First-principles data

Task: estimate the rev-vdW-DF2 result for Ba2IrBiO6 (space group P-1).
Answer: net magnetic moment 0.20 μB/atom

Q: What does r2SCAN meta-GGA give for Sc incorporated on the Ti sublattice in Ti-Co-Ni compound Ti2Co3Ni (space group R-3m) (1 in every 8 substituted)?
A: The spin polarisation near the Fermi level is -27.85 %, the net spin moment of the cell is 11.23 μB and the largest spin moment on one atom is 1.605 μB.

Task: estimate the PET-OMat-S (machine-learned potential) result for In3Ga2AlAs6 (indium gallium aluminum arsenide) (space group C2).
Answer: bulk modulus 53 GPa

Q: What does r2SCAN meta-GGA give for Bi substituting for Fe (site 1 of 2) in alpha-FeMoO4 (space group C2/m) (1 in 4) (remark: doubtful: the average over energy may be far from the value at the Fermi level itself, and can even change the other way)?
A: The density of states within about 0.4 eV of the Fermi level is 0.290 states/eV per atom and the spin polarisation near the Fermi level is -81.98 %.

Task: estimate the MACE-MPA-0 (machine-learned potential) result for Cu3Ge2NiSi2Sr4 (space group Fmm2).
Answer: bulk modulus 37 GPa

Task: estimate the HSE06 hybrid DFT result for KNaCu2S2 (potassium sodium copper sulfide) (space group Imm2).
Answer: mean distance from Na to its 12 nearest neighbours 3.184 Å

Q: What does HSE06 hybrid DFT give for the (11-20) surface of CdInPS (space group R3m) (4.1 Å film)?
A: The surface energy is 0.43 J/m2.

Task: estimate the SevenNet-l3i5 (machine-learned potential) result for the (11-20) surface plane of wurtzite CdO (space group P63mc) (film thickness 5.4 Å).
Answer: surface energy 0.74 J/m2
In experiments on CdO (Fm-3m), the mean surface energy is 0.5 J/m² (rough surface enthalpy from heat of dissolution of powder, heat of solution calorimetry).

Task: estimate the HSE06 hybrid DFT result for the (11-20) surface plane of Cd3S3TeZn (space group R3m) (film thickness 12.4 Å).
Answer: calculated smallest direct gap 2.312 eV

Q: What does TASK give for a sheet of Mo2Te3Se (remark: doubtful)?
A: The ionization energy is 4.71 eV.

Q: What does HSE06 hybrid DFT give for the (110) surface plane of Rh-Ni-Al compound RhNiAl2 (space group Fm-3m) (film thickness 8.3 Å) (remark: doubtful: it includes the strain energy of another functional's geometry)?
A: The surface energy is 1.60 J/m2.

Task: estimate the mBEEF result for the (100) surface plane of CuSn2GaO4 (copper tin gallium oxide) (space group C2/m) (film thickness 11.3 Å).
Answer: electron affinity 3.35 eV

Q: What does DFT (PBEsol) give for a neutral vacant In site (6-fold site) in CuIn4MnSe8 (copper indium manganese selenide) (space group R3m) (calculated in a cell of 28 atoms)?
A: The density of states within about 0.4 eV of the Fermi level is 0.421 states/eV per atom, the spin polarisation near the Fermi level is 22.09 %, the net spin moment of the cell is 5.21 μB and the largest spin moment on one atom is 3.166 μB.

Q: What does BLYP+D3 give for a neutral Te interstitial in Cd3ZnSe2Te2 (space group Pmm2) (32-atom cell, from the pure elements) (remark: doubtful: it includes the strain energy of another functional's geometry)?
A: The formation energy is 1.80 eV.

Task: estimate the MS0 result for GeLi2RaSe4 (space group I-42m).
Answer: mean electron effective mass 0.43 m_e

Q: What does MS-B86bl give for the (100) surface of AuCuIn (space group I4mm) (8.5 Å film) (remark: doubtful)?
A: The density of states within about 0.2 eV of the Fermi level is 0.375 states/eV per atom.

Task: estimate the SevenNet-0 (machine-learned potential) result for S substituting for N (next to 3 Hf and 3 Zr) in Hf3ZrC3N (space group Cm) (1 in 6).
Answer: substitution energy 1.19 eV

Q: What does r2SCAN meta-GGA give for the (100) surface plane of AcHO2 (space group P21/m) (film thickness 4.3 Å)?
A: The electron affinity is 1.20 eV.

Task: estimate the MVS result for the (001) surface of NpS (space group Fm-3m) (10.8 Å film).
Answer: work function 2.19 eV

Q: What does r2SCAN meta-GGA give for KHg4As3 (space group P4/mmm)?
A: The volume is 26.0 Å³/atom.

Q: What does DFT (PBEsol) give for Cd incorporated on the Ag sublattice in Ag-Sn compound AgSn5 (space group Fmmm) (1 in every 4 substituted)?
A: The density of states within about 0.4 eV of the Fermi level is 0.470 states/eV per atom.

Task: estimate the DFT (PBEsol) result for a neutral vacant La site in MgLaSb2 (magnesium lanthanum antimonide) (space group P4/nmm) (64-atom simulation cell, with respect to the elemental phases).
Answer: formation energy 2.59 eV

Task: estimate the DFT (PBEsol) result for the (001) surface plane of AsAuTe (space group P-1) (film thickness 12.1 Å).
Answer: surface energy 0.27 J/m2

Q: What does DFT (PBEsol) give for FSSm (space group P4/nmm)?
A: The volume is 16.9 Å³/atom.
When FSSm (P4/nmm) is measured, the volume is 17.18 Å³/atom (diffraction).